Computed values

| formula | space group | case | theory | remark | result | experiment |
|---|---|---|---|---|---|---|
| Al2PCl2Br | P2/m | - | PET-OMat-S+D3(BJ) (machine-learned potential) | - | V/N 26.2 Å^3/atom | - |
| Co2ZrSi2 | I4/mmm | -2% biaxial strain in the (001) plane | SevenNet-l3i5 (machine-learned potential) | - | strain energy 8.514 meV atom⁻¹; average in-plane normal stress (+ tensile, − compressive) -5.110 GPa | - |
| Ba$_2$TiSnO$_6$ | Fm$\bar{3}$m | external pressure of 3 GPa | DFT (r2SCAN) | - | computed minimum direct band gap 3.553 eV | - |
| Cu$_2$ZnHfS$_4$ | I$\bar{4}$ | under uniaxial strain of +2% in the [110] direction, other dimensions fixed | DFT (PBEsol) | - | mean nearest-neighbour (NN) spacing 2.317 angstrom; smallest first-neighbour distance of copper 2.299 angstrom; distance from Cu to its farthest first-shell neighbor 2.303 angstrom | - |
| ordered In$_{0.5}$Al$_{0.5}$N | P3m1 | - | PW91 | doubtful: it includes the strain energy of another functional's geometry | heat of formation -0.58 eV atom⁻¹ | - |
| lithium metatitanate | C2/m | ordered C2/m structure with 39% unlike-atom pairs | DFT (PBE) | doubtful | DOS within ~0.4 eV of E$_F$ 0.348 states/eV per atom | - |
| MnFe$_4$B$_2$P | I4/mcm | -4.5% (100) biaxial strain | CHGNet 0.3.0 (machine-learned potential) | - | V/N 9.4 Å^3/atom | - |
| GaAl2N3 | P3m1 | +1% uniaxial strain along [0001] | DFT (PBEsol) | without LO-TO splitting | highest phonon wavenumber at q = 0 (without LO–TO splitting) 762 cm-1 | - |
| Ga$_5$AlP$_3$As$_3$ | Pmm2 | -2% uniaxial strain parallel to [001] | DFT (PBEsol) | - | average electron effective mass 0.30 m0 | - |
| iron monoboride | Pnma | - | DFT (PBEsol) | - | net spin moment 0.56 μB per atom | saturation moment per atom 0.56 μB (extrapolated to 0 K) |
| ordered TiSi$_{0.5}$Ge$_{0.5}$ | Pmma | +1.5% (100) biaxial strain | DFT (PBEsol) | - | unit cell dimension a 6.366 angstrom; lattice parameter b 3.543 angstrom; c-axis lattice parameter 6.095 angstrom; mass per unit volume 4.745 g/cm³; mean nearest-neighbour (NN) spacing 2.585 angstrom; smallest first-neighbour distance of germanium 2.586 angstrom | - |
| MgGe$_2$ZrO$_5$ | P3m1 | +1.5% (0001) biaxial strain | r²SCAN+rVV10 | - | computed E$_{gap}$ 1.36 eV | - |
| Ge2Sb2SeSTe3 | Cm | at 4 GPa | PET-MAD-S 1.6 (machine-learned potential) | - | V/N 26.8 Å^3/atom | - |
| Zn$_3$InAlO$_6$ | R3m | -1% uniaxial strain parallel to [0001] | DFT (r2SCAN) | without LO-TO splitting | highest phonon wavenumber at q = 0 (without LO–TO splitting) 712 cm-1 | - |
| ordered ZnS$_{0.25}$Se$_{0.5}$Te$_{0.25}$ | P3m1 | - | SevenNet-0 (machine-learned potential) | - | lowest Γ-point phonon frequency excluding acoustic modes (imaginary reported as negative) 35.60 cm-1 | - |
| NaLaW2O8 | I-4 | +3% uniaxial strain along [001], other dimensions held | DFT (PBE) | - | mean nearest-neighbour (NN) spacing 1.937 angstrom; smallest first-neighbour distance of sodium 2.622 angstrom; distance from Na to its farthest first-shell neighbor 2.641 angstrom | - |
| ordered InP$_{0.5}$As$_{0.5}$ | P$\bar{4}$m2 | +2% uniaxial strain parallel to [001] | DFT (PBEsol) | - | ⟨ε$_⊥$⟩ -0.660 % | - |
| Sc3CoC4 | Immm | -3% uniaxial strain along [100] | DFT (r2SCAN) | - | unit cell dimension a 3.337 angstrom; lattice parameter b 4.361 angstrom; c-axis lattice parameter 12.02 angstrom; mass per unit volume 4.593 g/cm³; mean nearest-neighbour (NN) spacing 1.865 angstrom; smallest first-neighbour distance of scandium 2.343 angstrom | Sc3CoC4 (orthorhombic high-temperature phase, Immm): a = 3.397, b = 4.374, c = 11.997 Å (300 K, synchrotron powder XRD, on the paper's own axes) |
| Hg$_2$BeTe$_3$ | Imm2 | - | DFT (PBE) | doubtful: the gap is so narrow that the bands may be crossed or inverted | computed E$_{gap}$ 0.11 eV | - |
| Mg3Zn5S4Se4 | Pm | +0.75% uniaxial strain along [010] | DFT (PBEsol) | - | computed E$_{gap}$ 1.81 eV | - |
| α-quartz silica | P3$_2$21 | - | DFT (PBE) | - | V/N 13.3 Å^3/atom | volume 12.58 Å³/atom (diffraction) |
| Li$_8$HfO$_6$ | R$\bar{3}$ | - | DFT (PBEsol) | - | directional harmonic mean hole mass ⟨1/m$_h$*⟩⁻¹ 1.270 m0 | - |
| W$_3$P | I$\bar{4}$2m | - | MACE-MPA-0 (machine-learned potential) | - | V/N 14.6 Å^3/atom | - |
| ordered Ge$_{0.375}$Si$_{0.625}$ | Amm2 | +4.5% (001) biaxial strain | Tersoff (force field) | - | strain energy 36.55 meV atom⁻¹; average in-plane normal stress (+ tensile, − compressive) 5.923 GPa | - |